## L12 VIr3
LDA results
density of states N(E) averaged over approximately EF ± 0.4 eV: 0.658 states/eV per atom

## TeO3 (space group R-3c), -3% biaxial strain in the (11-20) plane
r2SCAN results
elastic strain energy: 23.71 meV per atom
mean biaxial stress (tension positive): -11.53 GPa

## FeMn4 (space group I4/m), at 8 GPa
LDA results
magnetic moment per atom: 0.00 Bohr magnetons per atom

## BaCa3Si8 (space group R32)
HISS results
atomic volume: 22.3 A^3/atom

## AuInS2 (space group R-3m)
PBEsol results
effective mass of electrons: 0.19 m_e

## Cd3ZnSeTe3 (space group R3m)
r2SCAN+D3(BJ) results
heat of formation: -0.57 eV/atom

## BaSiTeO6 (space group P-6c2)
vdW-DF2 results
bulk modulus K: 98 GPa

## AgBO2 (space group I-42d)
rev-vdW-DF2 results
remark: without LO-TO splitting
highest optical phonon frequency at Γ: 935 1/cm

## WZ InP, +1.5% [1-100] uniaxial strain, lateral dimensions fixed
TASK results
theoretical electronic band gap: 1.73 eV
expt.: InP (P63mc): band gap = 1.42 eV (nanostructure, 300 K, photoluminescence)

## CdY3N (space group Pmmm)
HSE06 results
theoretical electronic band gap: 0.00 eV

## TiAu4Al (space group Cmmm)
r2SCAN results
atomic volume: 16.6 A^3/atom

## Hg3Zn2SeTe4 (space group R3m)
HSE06 results
theoretical electronic band gap: 0.31 eV

## MgZn5Te6 (space group P3m1), -1.6% biaxial strain in the (10-10) plane
GW (G0W0@PBEsol) results
theoretical electronic band gap: 2.23 eV

## KMg4Bi3 (space group R-3m)
PBEsol results
elastic stiffness c44: 15.79 GPa
ν (Hill average): 0.248
longitudinal sound speed in the polycrystalline material: 3.049 km/s
polycrystalline shear wave velocity: 1.764 km/s
Debye temperature from elastic constants: 184.2 K

## Ru5Pt (space group P-62m)
r2SCAN+SOC results
density of states N(E) averaged over approximately EF ± 0.2 eV: 0.850 states/eV per atom

## Hf2Zr3Rh (space group R-3m), at the lattice parameters of Hf2Ti3Rh
HSE06 results
theoretical electronic band gap: 0.00 eV